First-principles data

DFT-PBEsol predicts that MgGeN2 (No. 156) has an average volume per atom of 12 Å³ per atom.
DFT (r2SCAN) gives Ba2SrTi3O9 (No. 6) ((001) biaxial strain, ε = +2.4%) an average volume per atom of 13 Å³ per atom.
DFT-PBEsol predicts that NbIrCoAl (No. 99) has an average volume per atom of 14 Å³ per atom.
DFT-PBE predicts that CsLiCdF4 (No. 123) has an average volume per atom of 21 Å³ per atom.
DFT-PBE gives SrIn2Ag (No. 123) (+1.5% [100] uniaxial strain) an average volume per atom of 27 Å³ per atom.
DFT-PBE predicts that zinc-blende CdS (F-43m) (+0.75% uniaxial strain along [111]) has an average volume per atom of 26 Å³ per atom. Measurements on unstrained CdS (F-43m) find a volume of 24.81 Å³/atom (diffraction).
DFT (r2SCAN) predicts that TaSbO5 (I4mm) has an average volume per atom of 18 Å³ per atom.
rev-vdW-DF2 gives Ti2Sn2S5Se3 (No. 6) (-0.8% [100] uniaxial strain) an average volume per atom of 22 Å³ per atom.
PBEsol+U gives ZnSiO3 (Imm2) (started as Imm2) an average volume per atom of 8 Å³ per atom. In experiments on ZnSiO3 (C2/c), the volume is 11.05 Å³/atom (diffraction).
DFT (r2SCAN) predicts that Ag3BO3 (No. 155) (+1.2% [0001] uniaxial strain) has an average volume per atom of 13 Å³ per atom. When unstrained Ag3BO3 (R32) is measured, the volume is 13.59 Å³/atom (diffraction).
DFT (r2SCAN) predicts that Mg2SiO4 (P-3m1) has an average volume per atom of 10 Å³ per atom. Experiment gives Mg2SiO4 (Pnma) a volume of 10.34 Å³/atom (diffraction).
MACE-MPA-0 (machine-learned potential) gives Ge5Si9 (No. 160) ((10-10) biaxial strain, ε = +1.5%) an average volume per atom of 22 Å³ per atom.
optB88-vdW gives tetragonal BaTiO3 (No. 99) an average volume per atom of 13 Å³ per atom. When it is measured, the volume is 12.86 Å³/atom (diffraction).
DFT-PBEsol gives wurtzite AlAs (P63mc) (-2% biaxial strain in the (10-10) plane) an average volume per atom of 22 Å³ per atom. Measurements on unstrained AlAs (F-43m) find a volume of 22.67 Å³/atom (diffraction).
DFT-PBE predicts that La3Ni20P6 (Fm-3m) has an average volume per atom of 13 Å³ per atom.
DFT-PBE gives KNaMg2As2 (No. 99) ((100) biaxial strain, ε = +3%) an average volume per atom of 27 Å³ per atom.